Calculated properties

formula  symmetry  case  theory  remark  result  experiment
ordered PtGe0.125Si0.875  Cm  with the lattice vectors of Ni8GeSi7  DFT (PBE)  -  mean distance to the nearest neighbour 2.334 Å; mean distance from the Pt site to its 10 nearest neighbours 2.509 Å  -
TaTiSi2  Cmmm  -  DFT (r2SCAN)  doubtful: it includes the strain energy of another functional's geometry  formation energy -0.37 eV/atom  -
SnSiGe2  R3m  -  PW91  -  density of states within about 0.2 eV of the Fermi level 0.040 states/eV per atom  -
LiCoF4  P21/c  -1% strain applied along the [100] axis  DFT (PBE)  not the ground state  volume 11.3 Å³/atom  unstrained LiCoF4 (P21/c): volume = 10.61 Å³/atom (diffraction)
Pt3Au  Pm-3m  with the lattice vectors of Ni3Au  DFT (PBEsol)  -  lowest optical phonon at the zone centre (negative if imaginary) 205.3 cm⁻¹  -
KSe4Cl  F-43m  pressure: 4.5 GPa  PET-OMat-S (machine-learned potential)  -  volume 34.9 Å³/atom  -
CuFe2S4  Fd-3m  at 1.5 GPa  DFT (r2SCAN)  doubtful: two programs disagree under PBEsol  magnetic moment 0.43 μB/atom  -
TiCrC  R3m  -  SCAN  -  formation energy -0.37 eV/atom  -
ordered Zr0.25Ti0.75O2  Cm  biaxially strained by +2.4% in the (100) plane  DFT (PBE)  -  longest distance from O to its first shell of neighbours 2.272 Å; strain normal to the (100) plane -2.360 %  -
ScVHg  I4mm  -  DFT (r2SCAN)  not the ground state  calculated band gap 0.00 eV  -
AuCu3-type LaBi3  -  -  PBE+D3  -  volume 31.3 Å³/atom  -
PtSe  P63/mmc  -  DFT (PBEsol)  doubtful  mean Fermi velocity 5.636 10⁵ m/s  -
TiPtSe4  P2/m  -  r²SCAN+D3(BJ)  -  mean distance from the Ti site to its 6 nearest neighbours 2.561 Å  -
ordered Na0.5Li0.5BaAs  P-62m  -  DFT (PBE)  -  volume 29.5 Å³/atom  -
ordered PbGe0.5Si2.5  Cmm2  +1.6% strain applied along the [001] axis  PET-OMat-S (machine-learned potential)  -  energy relative to the unstrained cell 0.921 meV/atom; uniaxial stress, positive in tension 0.813 GPa  -
Ti3IrSi4  Pm  biaxially strained by -0.5% in the (001) plane  DFT (PBE)  -  density of states within about 0.2 eV of the Fermi level 0.563 states/eV per atom; energy relative to the unstrained cell 0.542 meV/atom; mean in-plane stress, positive in tension -1.161 GPa  -
ordered Sn0.125Si0.375Ge0.5  Pm  -  hybrid DFT (HSE06)  doubtful: the step to a band edge, which was taken from another method's bands, may not hold here  calculated band gap 0.32 eV  -
BePbSSe  P3m1  -  DFT (PBEsol)  -  electron effective mass 0.42 m_e  -
HoMn4As12  Im-3  -  DFT (PBE)  -  formation energy -0.27 eV/atom  -
WNi  P4/mmm  biaxially strained by -3.6% in the (001) plane  DFT (PBE)  doubtful: the average over energy may be far from the value at the Fermi level itself, and can even change the other way  density of states within about 0.2 eV of the Fermi level 1.046 states/eV per atom  -
anti-NiAs-type NbN  -  -  SevenNet-0 (machine-learned potential)  -  volume 11.1 Å³/atom  volume = 10.55 Å³/atom (diffraction)
Ga3B3As2Sb4  Cm  -  PET-OMAD-S (machine-learned potential)  -  bulk modulus 75 GPa  -
ordered W0.25Mo0.75Se1.25Te0.75  P3m1  pressure: 8 GPa  rev-vdW-DF2  doubtful: the gap is so narrow that the bands may be crossed or inverted  calculated smallest direct gap 0.988 eV  -
ordered InCl0.25Br0.75  Cmmm  -  DFT (PBE)  doubtful  hole mass (harmonic mean over directions) 0.260 m_e  -